Formula & Space group & System & experimental value & Functional & Volume per atom [Å³ per atom] \\
\hline
MgB2N2 & R-3m & - & - & r²SCAN+rVV10 & 7.2 \\
CaMgNi2H6 (calcium magnesium nickel hydride) & Fm-3m, no. 225 & - & - & DFT-PBEsol & 7.8 \\
Fe3Pt intermetallic & Pm-3n, no. 223 & - & Fe3Pt (Pm-3m): volume = 12.97 Å³/atom (diffraction) & DFT-r2SCAN & 13.2 \\
TaNb2Ga intermetallic & P4_2/mmc, no. 131 & - & - & DFT-r2SCAN & 17.2 \\
Sn5Sb6 & R-3m & - & - & DFT-r2SCAN & 29.2 \\
MoTeSe & R3m, no. 160 & - & - & vdW-DF-cx & 22.2 \\
Ca3GeSe4 & R-3m & - & - & r²SCAN+rVV10 & 25.0 \\
Ge5O6 & F-43m, no. 216 & - & - & DFT-r2SCAN & 21.5 \\
SrCaYCu2Si2S & R3m, no. 160 & - & - & DFT-r2SCAN & 21.3 \\
Nd2Te3 (neodymium telluride) & Pnma, no. 62 & - & volume = 31.72 Å³/atom (153 K, diffraction) & r²SCAN+rVV10 & 32.5 \\
Ra2LaHg2Zn intermetallic & P4/mmm, no. 123 & - & - & DFT-r2SCAN & 34.8 \\
CoTiSe (cobalt titanium selenide) & F-43m, no. 216 & no spin & - & DFT-r2SCAN & 14.8 \\